Computed values

| Crystal | Symmetry | Case | Functional | Remark | Volume per atom [Å^3/atom] | measured |
|---|---|---|---|---|---|---|
| Zn2Hg2CdS5 | R3m, #160 | - | hybrid DFT (HSE06) | - | 23.4 | - |
| Mg3Hg4Se2Te5 | R3m | -1.6% uniaxial strain along [0001] | BEEF-vdW | - | 34.2 | - |
| Ga2CuIr2FeTi2 | I-4, #82 | - | PET-OMat-S (machine-learned potential) | - | 13.8 | - |
| In2GaSe2S | P3m1 | at 1 GPa | r2SCAN+D3(BJ) | - | 25.9 | - |
| SnSr4BaS6 | C2/m, #12 | - | DFT (PBEsol) | - | 27.2 | - |
| CoVHfSi2 | I-4m2, #119 | - | DFT (PBEsol) | - | 15.1 | - |
| Pb2SiGe2 | Cm | - | PET-OMAD-S (machine-learned potential) | - | 28.5 | - |
| MoTiW2S8 | P3m1, #156 | - | r2SCAN+rVV10 | - | 18.3 | - |
| Gd3ZnO | R-3m, #166 | - | hybrid DFT (HSE06) | - | 22.0 | - |
| Cs2CoF5 | P4/mmm | - | PET-OMat-S (machine-learned potential) | - | 21.8 | - |
| Ti3SnO8 | P2 | - | DFT (PBEsol) | - | 10.6 | - |
| Fe2NiSe4 | C2/m, #12 | - | PET-OMat-S (machine-learned potential) | - | 16.6 | - |
| GaNi6Mn | P-6m2, #187 | - | DFT (r2SCAN) | - | 11.2 | - |
| CAsF5N2OS2 | P21/c, #14 | - | vdW-DF | - | 15.6 | volume = 14.87 Å³/atom (diffraction) |
| HfBi2CaO6 | P-6m2, #187 | - | DFT (PBEsol) | - | 15.4 | - |
| Ba2OsP2 | I4/mmm | - | MACE-MPA-0 (machine-learned potential) | - | 31.4 | - |
| HfFeRhIn | P42/mmc | - | DFT (r2SCAN) | - | 15.7 | - |
| TiHfS2Se2 | P-3m1, #164 | -1% equibiaxial strain in (0001) | r2SCAN+D3(BJ) | - | 21.6 | - |
| GaSrSiH | P3m1, #156 | - | hybrid DFT (HSE06) | - | 18.8 | volume = 19.00 Å³/atom (diffraction) |
| SnLa4TeSe2 | I4/mmm, #139 | - | DFT (PBEsol) | - | 30.5 | - |
| HfZr4SiN2 | P-6m2, #187 | - | r2SCAN+rVV10 | - | 16.5 | - |
| Ti2ZrPb3O9 | P4/mmm, #123 | under an applied pressure of 3 GPa | DFT (PBEsol) | - | 12.6 | - |
| Al2Ag3Co2 | C2/m, #12 | - | DFT (PBEsol) | - | 14.0 | - |
| MnNi3La2Ge4 | P-4m2, #115 | - | DFT (r2SCAN) | - | 17.7 | - |
| BiAs7S12 | Pm | -0.8% biaxial strain in the (010) plane | PET-OMAD-S+D3(BJ) (machine-learned potential) | - | 19.5 | - |
| PbGe2Si5 | Pmm2 | at 2 GPa | r2SCAN+rVV10 | - | 22.3 | - |
| VLuAsO | Pmma, #51 | - | SevenNet-l3i5 (machine-learned potential) | - | 17.7 | - |
| NiCoHfSi2 | Cccm, #66 | -1.2% equibiaxial strain in (001) | MACE-MPA-0 (machine-learned potential) | - | 13.4 | - |
| MnTiO4 | P21/c, #14 | +1% equibiaxial strain in (001) | SevenNet-0 (machine-learned potential) | - | 10.4 | - |
| Al3P2As | P3m1, #156 | under an applied pressure of 2 GPa | DFT (PBEsol) | - | 20.8 | - |
| C6Cl4S4 | P21/c, #14 | - | SevenNet-l3i5+D3(BJ) (machine-learned potential) | doubtful: it relaxed to a cell whose proportions differ from the given one's by over 8% | 19.4 | - |
| TaNb3B4 | Pm-3m | +0.8% uniaxial strain along [110] | r2SCAN+D3(BJ) | - | 12.1 | - |